First-principles data

compound, symmetry, system, functional, V/N [Å3/atom], measured
MgZnO2, R-3m, -3% biaxial strain in the (0001) plane, BLYP, 9.7, -
Hf3Zr5N8, P-6m2, +1.5% uniaxial strain along [0001], LDA, 11.5, -
niobium chromium titanium phosphide NbCr2TiP4, Pm, at 6 GPa, PBE, 14.3, -
W5Co2MnNi2, P4/mmm, -, MACE-MPA-0 (machine-learned potential), 13.3, -
B2 TiZn, Pm-3m, -, PBEsol, 14.9, -
MnP-type FeP, Pnma, +2% biaxial strain in the (010) plane, PBEsol, 11.2, unstrained FeP (Pnma): volume = 11.80 Å³/atom (diffraction)
B1 PbSe, -, -, PBE, 30.0, "volume = 28.45 Å³/atom (120 K, diffraction)"
Cd3SeTe2, I-4m2, -, PBEsol, 32.1, -
ordered AlP0.8As0.2, Imm2, -1% uniaxial strain along [100], PBEsol, 20.8, -
PF4Cl, P4/nmm, -, PET-MAD-S 1.6 (machine-learned potential), 16.4, -
InTe, P-6m2, -, LDA, 33.4, InTe (Fm-3m): volume = 29.22 Å³/atom (diffraction)
CdHgSTe, Pmm2, -1% biaxial strain in the (001) plane, PBE, 31.1, -